Simulation summary

We ran r²SCAN+D3(BJ) on Nb<sub>2</sub>PtSe<sub>6</sub> (#12) ((010) plane strained biaxially by +0.8%) and found that its unit cell dimension a is 12.64 Å, its b-axis lattice constant is 3.375 Å, its c is 10.51 Å, its density ρ is 7.078 g/cm3, its mean nearest-neighbour distance is 2.528 Å and its minimum distance from Se to its nearest neighbors is 2.453 Å.

We ran optB86b-vdW on AgAlLiScSe<sub>4</sub> (#40) (remark: doubtful: it includes the strain energy of another functional's geometry) and found that its total-energy difference E − E(ordered I-4) is 67.70 meV atom⁻¹.

When Ag<sub>2</sub>HfS<sub>2</sub>Se (#12) (+1% [010] uniaxial strain) is calculated with r2SCAN meta-GGA, the calculated bandgap is 1.4 eV.

We ran rev-vdW-DF2 on MoNbS<sub>8</sub>TaZr (#8) and found that its electronic density of states near the Fermi level (within about 0.4 eV) is 0.544 states/eV per atom.

When Rh8Li3ZnGe4 (I4/mmm) is calculated with r2SCAN meta-GGA, the elastic constant C<sub>33</sub> is 230.3 GPa, the elastic constant C<sub>44</sub> is 71.57 GPa, the ν<sub>H</sub> is 0.287, the polycrystalline longitudinal sound velocity is 5.235 km s⁻¹, the polycrystalline transverse sound velocity is 2.863 km s⁻¹ and the Debye temperature from elastic constants is 403.2 K.

When C<sub>2</sub>Mo<sub>2</sub>N<sub>3</sub>Ti<sub>3</sub> (#160) is calculated with r2SCAN meta-GGA, the volume per atom is 10 Å³ per atom.

Experimentally, unstrained SnV3 (P63/mmc) has a volume of 15.99 Å³/atom (diffraction). We ran SG4 on D019 SnV<sub>3</sub> (#194) ((0001) plane strained biaxially by -0.5%) and found that its volume per atom is 15 Å³ per atom.

When Sn<sub>2</sub>Ta (#70) is calculated with PET-OMAD-S (machine-learned potential), the formation enthalpy is -0.1 eV atom⁻¹.

When CoGa<sub>3</sub>Ge<sub>2</sub>Sc<sub>3</sub> (#189) (uniaxial ε_[1-100] = +1.5%, ε<sub>⊥</sub> = 0) is calculated with HSE12s, the calculated bandgap is 0.0 eV.

When Pb<sub>4</sub>Po<sub>3</sub>Te (#221) is calculated with optB88-vdW (remark: without LO-TO splitting), the highest phonon wavenumber at q = 0 (without LO–TO splitting) is 70 cm^-1.

We ran DFT (PBEsol) on Ga<sub>2</sub>Ni<sub>2</sub>Y (#70) and found that its formation enthalpy is -0.6 eV atom⁻¹.

When cadmium metaborate (#87) (-3.6% [001] uniaxial strain) is calculated with HSE06 hybrid DFT, the avg. transverse strain ε<sub>T</sub> is -0.041 %.

We ran DFT (PBEsol) on CN<sub>3</sub>Ta<sub>3</sub>Ti (#156) and found that its volume per atom is 10 Å³ per atom.

We ran vdW-DF-cx on copper aluminium diselenide (#160) and found that its formation enthalpy is -0.5 eV atom⁻¹.

We ran vdW-DF-cx on Pb2CdHgSe4 (I-42m) and found that its calculated smallest valence-to-conduction band gap at the same k-point is 0.624 eV.

When Al<sub>2</sub>As<sub>4</sub>BIn (#8) is calculated with LAK, the hole effective mass m<sub>h</sub>* harmonically averaged over directions is 0.267 m₀.

We ran HSE06+D3(BJ) on BaSbSe2F (P21/c) and found that its calculated bandgap is 1.9 eV.

We ran SevenNet-0 (machine-learned potential) on O<sub>10</sub>Sn<sub>3</sub>Sr<sub>4</sub> (#139) and found that its formation enthalpy is -2.3 eV atom⁻¹.

In the lab, C9H3BCl4F2N2 (P-1) at ambient pressure shows a volume of 13.74 Å³/atom (90 K, diffraction). We ran rVV10 on C<sub>9</sub>H<sub>3</sub>BCl<sub>4</sub>F<sub>2</sub>N<sub>2</sub> (#2) (pressure: 3 GPa) and found that its volume per atom is 12 Å³ per atom.

When AgBaScSe<sub>3</sub> (#11) ((001) plane strained biaxially by +1.6%) is calculated with PET-OMat-S (machine-learned potential), the strain energy per atom is 2.700 meV atom⁻¹ and the avg. in-plane stress (+ = tension) is 1.037 GPa.

As measured, KTaO3 (Pm-3m) has a band gap of 3.5 eV (n-type). When KTaO3 (Cmmm) is calculated with HSE06 hybrid DFT, the calculated bandgap is 3.6 eV.

We ran r2SCAN meta-GGA on PdAu4Ag3 (I4/mmm) (+2.4% biaxial strain in the (001) plane, other dimensions held) and found that its electronic density of states near the Fermi level (within about 0.2 eV) is 0.290 states/eV per atom, its strain energy per atom is 15.45 meV atom⁻¹ and its avg. in-plane stress (+ = tension) is 5.622 GPa.

We ran r2SCAN meta-GGA on CaZrTeO6 (P312) and found that its VRH shear modulus G is 50.84 GPa, its Hill Young's modulus E<sub>H</sub> is 131.2 GPa, its elastic constant C<sub>11</sub> is 241.8 GPa, its elastic constant C<sub>12</sub> is 121.3 GPa and its elastic constant C<sub>13</sub> is 55.50 GPa.

When ordered CaIn<sub>0.5</sub>Ga<sub>0.5</sub>N (#99) is calculated with SevenNet-0 (machine-learned potential) (remark: without LO-TO splitting), the highest phonon wavenumber at q = 0 (without LO–TO splitting) is 575 cm^-1.

Experimentally, SbCl5 (P21/c) has a volume of 27.27 Å³/atom (diffraction). We ran r²SCAN+D4 on antimony pentachloride (#14) and found that its volume per atom is 28 Å³ per atom.

When C<sub>6</sub>H<sub>6</sub>AlIO<sub>2</sub> (#2) (pressure: 0.5 GPa) is calculated with r²SCANh, the calculated smallest valence-to-conduction band gap at the same k-point is 4.033 eV.

As measured, unstrained Ti2Co (Fd-3m) has a volume of 12.70 Å³/atom (diffraction). We ran HSE03 on Ti2Co (I4/mmm) (-1.2% uniaxial strain along [110]) and found that its volume per atom is 15 Å³ per atom.

When TiTa2SnS8 (P2/m) (on the lattice of TiTa2VS8) is calculated with DFT-LDA, the electronic density of states near the Fermi level (within about 0.4 eV) is 0.389 states/eV per atom.

When AlCo<sub>3</sub>Rh<sub>3</sub>Ta (#38) is calculated with MACE-MPA-0 (machine-learned potential), the VRH shear modulus G is 66.89 GPa, the Hill Young's modulus E<sub>H</sub> is 181.7 GPa, the ν<sub>H</sub> is 0.358, the polycrystalline longitudinal sound velocity is 5.299 km s⁻¹, the polycrystalline transverse sound velocity is 2.493 km s⁻¹ and the Debye temperature from elastic constants is 352.0 K.

We ran GFN1-xTB (tight binding) on Ru<sub>7</sub>Ta (#225) and found that its polycrystalline longitudinal sound velocity is 5.916 km s⁻¹, its polycrystalline transverse sound velocity is 3.509 km s⁻¹ and its Debye temperature from elastic constants is 479.2 K.

When ordered Hg<sub>0.75</sub>Cd<sub>0.25</sub>S (#215) is calculated with r2SCAN meta-GGA, the median photon energy of the optical transitions is 3.287 eV.

When InLi<sub>2</sub>Ni (#216) is calculated with PET-OMat-S (machine-learned potential), the formation enthalpy is -0.2 eV atom⁻¹.